Computed values

r2SCAN+SOC gives LaZn2HgSi in I4mm, No. 107 an energy of formation of -0.49 eV/atom.

HSE06 gives RbKTl2BrCl3 in Pm a density of 4.181 g/cm³, a mean distance to the nearest neighbour of 3.249 Å, a lattice constant a of 8.077 Å, a lattice constant b of 4.650 Å, a lattice constant c of 8.078 Å and a β of the conventional cell of 109.6 °.

MGGAC gives CaSc2SnO6 in R3, No. 146 a hole mass (harmonic mean over directions) of 2.896 m_e.

PET-MAD-S 1.6 (machine-learned potential) gives In3PAsN in Imm2, No. 44 a bulk modulus of 79 GPa.

r2SCAN predicts that Heusler ZrPd2Al in Fm-3m, No. 225 (biaxially strained by +1% in the (001) plane) has a density of states within about 0.2 eV of the Fermi level of 0.648 states/eV per atom, a mean Fermi velocity of 4.126 10⁵ m/s, an energy relative to the unstrained cell of 0.884 meV/atom and a mean in-plane stress, positive in tension of 1.033 GPa.

PBEsol predicts that FeCoB2 in Imm2, No. 44 has a transverse speed of sound in a polycrystal of 4.011 km/s and an elastic Debye temperature of 662.1 K.

r2SCAN+D3(BJ) gives ordered Mg0.25Hg0.25Zn0.5S in I-42m, No. 121 an energy of formation of -1.00 eV/atom.

PBEsol gives Sr2AlO3H in I4mm, No. 107 a volume of 12.7 Å³/atom.

HSE06 predicts that WGe in P2_13, No. 198 (uniaxial strain ε = -4.5% along [111]) has a density of states within about 0.2 eV of the Fermi level of 0.472 states/eV per atom, an energy relative to the unstrained cell of 34.55 meV/atom and a uniaxial stress, positive in tension of -16.34 GPa.

optB86b-vdW gives NbTiC in P4/nmm, No. 129 a volume of 13.6 Å³/atom.

PBEsol gives Nb2W in P-3m1, No. 164 a volume of 16.7 Å³/atom.

vdW-DF-cx gives Ni5AsTe2 in I4/mmm, No. 139 a density of states within about 0.2 eV of the Fermi level of 0.727 states/eV per atom.

PBEsol gives LaZn2InGe in Imm2, No. 44 a lowest optical phonon at the zone centre (negative if imaginary) of 30.47 cm⁻¹.

SCAN0 predicts that K2CdSnS4 in I-42m, No. 121 (biaxially strained by +0.5% in the (110) plane) has a calculated band gap of 4.19 eV. Experiment gives unstrained K2CdSnS4 (monoclinic) a band gap of 2.2 eV.

SevenNet-l3i5 (machine-learned potential) predicts that Sc2PtO2 in I4/mmm, No. 139 has a volume of 14.5 Å³/atom.

PBEsol gives Ga4N3P in P-43m an energy of formation of -0.33 eV/atom.

WC predicts that ordered YGa0.5Al0.5 in Fm-3m, No. 225 has a density of states within about 0.2 eV of the Fermi level of 0.438 states/eV per atom and a mean Fermi velocity of 4.767 10⁵ m/s.

HLE16 predicts that Ca4BiSe2I in I4/mmm, No. 139 (lattice parameters set to Ca4BiTe2I values) has a calculated band gap of 1.72 eV.

MN15-L gives Sc2ZrPd3 in P4/mmm, No. 123 a density of states within about 0.2 eV of the Fermi level of 0.830 states/eV per atom.

DD-RSH-CAM gives ordered AlP0.75As0.25 in P-4m2, No. 115 (biaxially strained by +2% in the (001) plane, cell otherwise fixed) a calculated band gap of 2.22 eV.

r2SCAN predicts that AuAg2 in C2/m, No. 12 (biaxially strained by -2.25% in the (001) plane) has a lattice constant a of 10.60 Å, a lattice constant b of 2.812 Å, a lattice constant c of 7.130 Å, a density of 13.39 g/cm³, a mean distance to the nearest neighbour of 2.812 Å and a shortest distance from Ag to its first shell of neighbours of 2.812 Å.

r2SCAN predicts that Ti6O in P-31m, No. 162 (uniaxial strain ε = +2% along [11-20]) has a volume of 15.4 Å³/atom. Measurements on unstrained Ti6O (P-31m) find a volume of 15.43 Å³/atom (diffraction).

r2SCAN gives La2CP3 in Imm2 (remark: without LO-TO splitting) a top optical phonon of 720 cm-1.

HSE06 gives Mg2ScWS3O3 in P1, No. 1 a calculated band gap of 0.00 eV.

revPBE0+SOC predicts that NaSc2BiO6 in R3 has an elastic constant C33 of 192.5 GPa, an elastic constant C44 of 55.74 GPa, a Poisson's ratio (Hill average) of 0.288, a longitudinal speed of sound in a polycrystal of 6.140 km/s, a transverse speed of sound in a polycrystal of 3.349 km/s and an elastic Debye temperature of 474.4 K.

r2SCAN+D3(BJ)-ATM predicts that SrLaNaSSe2 in Cmcm, No. 63 has a hole mass (harmonic mean over directions) of 0.924 m_e.

SevenNet-l3i5 (machine-learned potential) predicts that ScAsS3Se in P1, No. 1 has a volume of 25.3 Å³/atom.

PBEsol predicts that CsRb2AgF4 in Imm2, No. 44 has a static permittivity of 8.5.

PET-OMat-S (machine-learned potential) gives Nb3AsP2 in P-6m2, No. 187 (remark: without LO-TO splitting) a top optical phonon of 389 cm-1.

r2SCAN gives LaVO4 in I4_1/a, No. 88 a volume of 13.5 Å³/atom. Measurements on LaVO4 (P21/c) find a volume of 13.90 Å³/atom (293 K, diffraction).

r2SCAN+D4 predicts that ordered Hg0.5Zn0.5Te0.25S0.75 in Cm, No. 8 has an energy of formation of -0.53 eV/atom.

r2SCAN gives K2AuAgS2 in C2/m (remark: without LO-TO splitting) a top optical phonon of 348 cm-1.